## LiNbO3-type ZnSnO3 [R3c], temperature: 300, mass of: Zn, mass: 24.3
Boltzmann equation in r2SCAN, with Zn's mass set to 24.3 results
wave-like tunneling fraction of the lattice thermal conductivity at room temperature from the Boltzmann transport equation in r2SCAN with the mass of one element altered: 4.00 %
r2SCAN BTE 4ph share of heat-carrying phonon scattering at room temperature with mass substitution on one element: 10.0 %
mean free path Λ50 at which the normalized cumulative κ_lat reaches 0.5 (r²SCAN BTE, one element's mass modified, T = 300 K): 56.8 nm
κph,a (300 K, r2SCAN BTE, modified mass for one atomic species): 9.30 W/(m·K)
b-axis lattice thermal conductivity at room temperature (BTE, r2SCAN) with the atomic mass of one element changed: 9.30 W/(m·K)
c-axis lattice thermal conductivity at room temperature from the Boltzmann transport equation in r2SCAN with the atomic mass of one element altered: 10.44 W/(m·K)

## MgCu2SiSe2S2 [C2, No. 5]
r2SCANh results
calculated band gap: 2.42 eV

## La4InSb2 [I-42d], (312) surface
r2SCAN+rVV10 results
γ_surf: 1.02 J/m²

## luzonite-type In3GaAs4 [P-43m]
G0W0 with spin-orbit coupling results
calculated band gap: 0.40 eV
measured: In3GaAs4 (alloy, F-43m): band gap 0.57 eV (13 K, photoluminescence)

## Ta3Te2(001) surface [I4/mmm, No. 139]
r2SCAN+rVV10 results
electron work function: 3.77 eV

## V2AlO6 [P2_1, No. 4]
r2SCAN+U results
remark: the magnetic order is undecided
total magnetic moment per atom: 0.11 μB per atom

## W2V3Mn3Li4O16 [Cm, No. 8]
r2SCAN+U results
remark: the magnetic order is undecided
largest atom-resolved magnetic moment: 4.02 μB
μ0M: 0.00 T
energy of the lowest non-ferromagnetic order relative to the ferromagnetic state: -5 meV per magnetic atom

## InScTe3 [Cmc2_1, No. 36]
r²SCAN results
r2SCAN electronic dielectric constant: 9.65

## V2Y2O7 [Fd-3m, No. 227]
r2SCAN+U results
total magnetic moment per atom: 0.18 μB per atom

## NaCsF2 [Cmcm, No. 63]
the Bethe-Salpeter equation for an X-ray absorption spectrum (on r2SCAN's bands) results
remark: at one of F's 2 sites
Bethe–Salpeter F 1s photoabsorption cross section at the lowest-energy peak: 2.14 Mb

## Dy3SbO3 [C2/m, No. 12]
r2SCAN0 results
calculated density: 8.55 g/cm3
ΔE vs. competing phases: 36 meV/atom

## In5TlS7(101) surface [P2_1/m, No. 11]
r2SCAN+rVV10 results
γ_surf: 0.46 J/m²

## AlCaSiO4F [C2/c, No. 15]
HSE06 results
lattice contribution to the thermal conductivity at room temperature, maximum over all directions (Boltzmann transport, HSE06): 8.99 W/(m·K)

## CoLaN3 [P4bm, No. 100], temperature: 300
Boltzmann equation in r2SCAN results
r2SCAN Boltzmann-equation mean phonon linewidth relative to frequency at room temperature: 4.25 %
coherence fraction κC/(κP + κC) at room temperature from r2SCAN BTE calculations: 17.87 %

## W2TiGe6 [C222, No. 21]
r²SCAN results
ΔHf: -0.02 eV atom⁻¹

## NbInSr2O6 [P2_1/c, No. 14]
r²SCAN results
frequency of the highest optical mode at q = 0 neglecting LO–TO splitting: 792 cm⁻¹
position of the strongest Raman peak between 700 and 1400 cm⁻¹: 792 cm⁻¹
scattering efficiency S of the strongest band at Raman shifts from 700 to 1400 cm⁻¹: 30.6 10⁻⁹ per cm and steradian
integrated intensity of the strongest Raman peak between 700 and 1400 cm⁻¹ relative to the whole spectrum: 11 %
differential Raman cross-section per unit volume summed over all non-LO lines between 700 and 1400 cm⁻¹: 30.8 10⁻⁹ per cm and steradian

## MgCd3Se4 [I-42m], carriers: holes
a thermal average over PBEsol's bands (fitted to HSE06's, with spin-orbit coupling) results
valence-band conductivity effective mass based on HSE06 bands: 0.898 m0

## InLaS3 [Pnma, No. 62]
r²SCAN results
r2SCAN electronic dielectric constant: 8.08

## magnesium tetraboride (MgB4) [Pnma, No. 62], temperature: 300, mass of: Mg, mass: 4.0
Boltzmann equation in the hybrid HSE06, with Mg's mass set to 4 results
off-diagonal share of the phonon thermal conductivity at room temperature in an HSE06 BTE calculation with the mass of one atomic species changed: 1.65 %
proportion of heat-carrying phonon scattering due to 4-phonon interactions at room temperature (Peierls-Boltzmann equation, HSE06 hybrid functional, one element assigned a different mass): 5.1 %
median mean free path for heat conduction at room temperature from the phonon Boltzmann equation with HSE06 and a modified mass for one element: 159.1 nm
lattice thermal conductivity along the a axis at room temperature from the Boltzmann transport equation using HSE06, with the mass of one element altered: 36.12 W/(m·K)
lattice thermal conductivity along the b axis at room temperature from the Boltzmann transport equation in HSE06 with the atomic mass of one element changed: 50.99 W/(m·K)
lattice thermal conductivity along the c axis at room temperature (BTE, HSE06) with the atomic mass of one element altered: 36.54 W/(m·K)

## Ga2InAu2 [P6_3/mmc, No. 194]
r²SCAN results
mean atomic volume: 20.2 Å3/atom

## tetragonal zirconium oxide, gap: own, wavelength: 589, thickness: 500
r2SCAN+rVV10 with independent particles and r2SCAN+rVV10's gap, at 589 nm results
refractive index at 589 nm (for photon energies below the direct gap): 2.33
birefringence at 589 nm (if below the direct band gap): 0.123

## chalcopyrite cadmium silicon diarsenide [I-42d, No. 122]
r²SCAN results
r2SCAN λep at a hole doping of 0.05 h⁺/atom: 0.382
Allen–Dynes log-average phonon frequency (0.05 holes/atom, r2SCAN): 15.2 meV
anisotropic Tc at a doping of 0.05 holes per atom (r2SCAN): 0.6 K
r2SCAN superconducting transition temperature at a doping of 0.05 holes per atom: 0.4 K

## magnesium orthotellurate (Mg3TeO6) [R-3, No. 148]
r²SCAN results
ΔHf: -2.34 eV atom⁻¹

## chalcopyrite copper gallium ditelluride
r²SCAN results
κL along the highest-κ direction at room temperature (r2SCAN, BTE): 11.90 W/(m·K)

## SnCaSe2 [P4/mmm, No. 123]
r2SCAN+rVV10 results
bulk modulus: 55 GPa

## lithium calcium germanate (Li2CaGeO4) [I-42m, No. 121]
r²SCAN results
static dielectric constant ε0: 9.5

## ScTe5 [P-1, No. 2]
r²SCAN results
rigidity modulus: 13 GPa
Young's modulus E: 31 GPa

## Ru2B3(10-11) surface [P6_3/mmc, No. 194]
r²SCAN results
γ_surf: 2.93 J/m²

## Bi2BaO5 [Cmcm, No. 63]
r²SCAN results
total magnetic moment per atom: 0.00 μB per atom

## zinc gallium oxide spinel
r2SCANh results
calculated minimum direct band gap: 4.41 eV
calculated band gap in the presence of spin-orbit coupling: 4.22 eV
calculated density: 6.24 g/cm3
ΔE vs. competing phases: -55 meV/atom
measured: density 6.1544 g/cm³

## V4GaC3 [P63/mmc]
r²SCAN results
λep⟨(ħω)²⟩ in r²SCAN, including any correction for spin–orbit coupling: 473 meV²
ω_log (r2SCAN, with any SOC correction): 35.3 meV

## CuNi2Zr2(001) surface [Immm, No. 71], non-spin-polarized
r²SCAN results
γ_surf: 2.08 J/m²